Calculated properties

compound, space group, system, method, remark, result, measured
KNaMg2P2, P4mm, "neutral Mg vacancy, 24-atom cell", HSE06 hybrid DFT, "doubtful: the moment doesn't fit the electron count, so bands are partly filled on this k-mesh", computed widest band gap in the vicinity of the Fermi level 1.164 eV; computed HOMO-LUMO energy gap ΔEHL 0.000 eV; net μ_spin per cell 1.75 μB; largest single-site spin moment (m_max) 0.215 μB, -
SiGe, P-4m2, "Sn substituting for Ge (next to 2 Ge and 2 Si), 1 in 32", AM05, -, computed widest band gap in the vicinity of the Fermi level 0.318 eV; computed HOMO-LUMO energy gap ΔEHL 0.318 eV, "Si0.5Ge0.5 (alloy, amorphous): optical gap = 1.43 eV (film, hydrogenated a-Si,Ge:H, about 50 at.% Ge, magnetron sputtered, Tauc plot)"
ZB InP, -, "B_In, 1 in 16", HSE06 hybrid DFT, -, computed widest band gap in the vicinity of the Fermi level 1.404 eV; computed HOMO-LUMO energy gap ΔEHL 1.404 eV, "undoped InP (sphalerite, F-43m): band gap = 1.3 eV"
Mg2CuInS4, I-42m, "Mn substituting for Cu, 1 in 4", HSE06 hybrid DFT, "doubtful: the moment doesn't fit the electron count, so bands are partly filled on this k-mesh", computed widest band gap in the vicinity of the Fermi level 1.993 eV; computed HOMO-LUMO energy gap ΔEHL 0.000 eV; net μ_spin per cell 4.25 μB; largest single-site spin moment (m_max) 4.364 μB, -
monoclinic BaTiO3, #12, "neutral V_O (site 2 of 3), 30-atom cell", HSE06 hybrid DFT, -, computed widest band gap in the vicinity of the Fermi level 3.046 eV; computed HOMO-LUMO energy gap ΔEHL 2.104 eV, "undoped BaTiO3 (P4mm): band gap = 3.1 eV (powder, diffuse reflectance)"
monoclinic TlHfSe2Cl, #11, "Sb_Se (3-fold site), 1 in 16", DFT (PBEsol), -, computed widest band gap in the vicinity of the Fermi level 0.434 eV; computed HOMO-LUMO energy gap ΔEHL 0.000 eV, -
modified spinel Zn2SiO4, -, "In_Zn (site 2 of 3), 1 in 8", rev-vdW-DF2, -, computed widest band gap in the vicinity of the Fermi level 1.885 eV; computed HOMO-LUMO energy gap ΔEHL 0.000 eV, "undoped Zn2SiO4 (willemite, R-3): band gap = 5.4 eV"
rhombohedral Mg2CdTeO6, #146, "neutral V_Mg (site 2 of 2), 40-atom cell", CAM-B3LYP, -, computed widest band gap in the vicinity of the Fermi level 3.854 eV; computed HOMO-LUMO energy gap ΔEHL 2.636 eV; net μ_spin per cell 2 μB; largest single-site spin moment (m_max) 0.498 μB, -